DFT results

According to PET-OMat-S+D3(BJ) (machine-learned potential), ZrCl4 (C2/c, no. 15) has an E_form of -2.11 eV atom⁻¹. In experiments on ZrCl4 (monoclinic, P2/c), the formation enthalpy is -980 kJ/mol, or -2.03 eV/atom. According to non-SCC DFTB (tight binding), β-tridymite SiO2 (P63/mmc, no. 194) (+3% shear strain between [1-100] and [11-20]) has a strain energy of 2.390 meV per atom and a shearing stress of 1.575 GPa. At the PET-OMAD-S (machine-learned potential) level, In4PAs2Sb (Pmm2, no. 25) shows a B_0 of 52 GPa. At the PBEsol level, hcp Cr (P63/mmc) shows an average volume per atom of 11.5 Å^3/atom. Experimentally, Cr (Im-3m) has a volume of 11.99 Å³/atom (diffraction). According to mBJ, BaSrTi2O6 (Fm-3m, no. 225) (-1.5% uniaxial strain along [111]) has a calculated lowest direct band-gap energy E_dir of 2.735 eV. When BaSrTi2O6 (alloy, Pm-3m) is measured, the smallest direct gap is 3.96 eV (film, optical transmittance). At the MEAM (force field) level, Mn2Co3Ni3 (P-4m2, no. 115) (-1% uniaxial strain along [001]) shows a strain energy of 0.496 meV per atom and a stress along the uniaxial loading direction (positive for tension) of -1.409 GPa. At the PBE level, GeSi2N4 (P21/m, no. 11) (-1.6% biaxial strain in the (001) plane) shows a directionally averaged hole effective mass (harmonic mean) of 1.302 m₀ and a half-trace of the in-plane stress tensor (compression negative) of -6.855 GPa. At the PET-OMAD-S (machine-learned potential) level, hexagonal CsMgCl3 (P63/mmc) (-4.5% biaxial strain in the (0001) plane) shows an average volume per atom of 25.4 Å^3/atom. According to HSE06@PBE, Li2ZnCdP2 (P-4m2, no. 115) has a calculated lowest direct band-gap energy E_dir of 1.734 eV. At the PBE+U level, CuNi5F12 (Cmmm, no. 65) shows a maximum site-projected spin moment of 1.840 μ_B. At the LDA level, a nanosheet of ZrTiSe2Te2 (remark: doubtful) shows a work function of 5.04 eV. At the PBEsol level, SrCa (Pmma, no. 51) shows an average volume per atom of 46.3 Å^3/atom. According to MACE-MPA-0 (machine-learned potential), NbTaV2Si4 (Pmmm, no. 47) has a lowest optical-branch frequency at the BZ center (negative for an imaginary mode) of -105.8 1/cm. According to LDA, Fe6GaSn (P-6m2) (spins alternating (0001) planes) has a near-Fermi-level density of states (DOS, window half-width ≈ 0.2 eV) of 1.247 states/eV per atom, a spin polarization around the Fermi energy of 1.75 % and a maximum site-projected spin moment of 1.774 μ_B. At the PET-OMat-S (machine-learned potential) level, Cu2NiWO6 (R3) (remark: without LO-TO splitting) shows a highest-frequency Γ mode without LO–TO splitting of 735 1/cm. According to PBE, Ti (P6/mmm) has a near-Fermi-level density of states (DOS, window half-width ≈ 0.2 eV) of 0.984 states/eV per atom, an average v_F of 2.152 10⁵ m/s, a VRH shear modulus G of 62.10 GPa, a Young's modulus (Voigt–Reuss–Hill average) of 157.2 GPa, an elastic stiffness c11 of 195.9 GPa and an elastic stiffness c12 of 81.56 GPa. As measured, Ti (P6/mmm) has a shear modulus of 60 GPa (polycrystal, resonant ultrasound), a Young's modulus of 152 GPa (polycrystal, resonant ultrasound), a C11 of 178.9 GPa (300 K, measured polycrystal stiffness) and a C12 of 90.2 GPa (300 K, measured polycrystal stiffness). At the r²SCAN level, SnSiO4 (Cmmm) shows an average volume per atom of 9.9 Å^3/atom. At the PBEsol level, Na2Be3S4 (P-6m2, no. 187) (+2.4% biaxial strain in the (0001) plane) shows a strain along the (0001) plane normal of -1.061 %. At the LDA level, Bi2O2Se (I4/mmm, no. 139) shows a calculated VBM–CBM gap of 0.31 eV. According to r²SCAN, PbSi4CGe4 (Imm2) (+3% biaxial strain in the (001) plane, other dimensions held) (remark: doubtful) has a near-Fermi-level density of states (DOS, window half-width ≈ 0.2 eV) of 0.105 states/eV per atom. According to PBEsol, hexagonal delafossite ScCuO2 (at 3 GPa) has a calculated lowest direct band-gap energy E_dir of 2.397 eV. When ScCuO2 (3-layer polytype, R-3m) at ambient pressure is measured, the optical gap is 3.88 eV (powder, UV-vis absorption spectra). At the LDA level, PtIr3Si4 (P4mm) shows a calculated VBM–CBM gap of 0.00 eV. At the PET-MAD-S 1.6 (machine-learned potential) level, TiNbSi4 (F222, no. 22) shows an E_form of -0.54 eV atom⁻¹. According to PBE, CsGaS2-mC16 (+2.4% biaxial strain in the (001) plane, other dimensions held) has a strain energy of 1.917 meV per atom and a half-trace of the in-plane stress tensor (compression negative) of 0.532 GPa. According to PBE, VB (Cmcm, no. 63) (on the lattice of MoB) has a near-Fermi-level density of states (DOS, window half-width ≈ 0.2 eV) of 0.383 states/eV per atom and an average v_F of 3.343 10⁵ m/s. At the PBE level, Li4AgCl5 (R-3m, no. 166) (+1% uniaxial strain along [11-20]) (remark: doubtful) shows a directionally averaged hole effective mass (harmonic mean) of 2.834 m₀. According to SevenNet-0 (machine-learned potential), HfZr3O8 (P-4m2) (-2.4% biaxial strain in the (001) plane) has an average volume per atom of 11.2 Å^3/atom. According to SevenNet-l3i5 (machine-learned potential), La3AlO6 (R32) has a VRH shear modulus G of 42.52 GPa, a Young's modulus (Voigt–Reuss–Hill average) of 113.2 GPa, an elastic stiffness c11 of 192.4 GPa, an elastic stiffness c12 of 113.6 GPa, an elastic stiffness c13 of 71.49 GPa and an elastic stiffness c33 of 140.5 GPa. According to GW (G0W0@PBE), AlSb (-0.8% biaxial strain in the (001) plane) has a calculated VBM–CBM gap of 1.67 eV. Experiment gives unstrained AlSb (F-43m) a band gap of 1.6 eV (300 K). At the PBEsol level, Ti6MgAlC2 (P4/mmm, no. 123) shows a lowest optical-branch frequency at the BZ center (negative for an imaginary mode) of 166.2 1/cm. At the PET-OMat-S (machine-learned potential) level, Si-III shows a VRH shear modulus G of 50.93 GPa, a Young's modulus (Voigt–Reuss–Hill average) of 126.7 GPa, an elastic stiffness c11 of 155.1 GPa, an elastic stiffness c12 of 46.11 GPa, an elastic stiffness c44 of 48.69 GPa and a VRH Poisson's ratio of 0.244. As measured, Si (Fd-3m) has a shear modulus of 66.7 GPa (298 K, Voigt-Reuss-Hill average), a Young's modulus of 170 GPa (single crystal, LSI chip) and a Poisson's ratio of 0.27 (single crystal, in (100) plane). According to GFN1-xTB (tight binding), NbWS4 (P-6m2, no. 187) (at 1 GPa) has a near-Fermi-level density of states (DOS, window half-width ≈ 0.2 eV) of 0.730 states/eV per atom.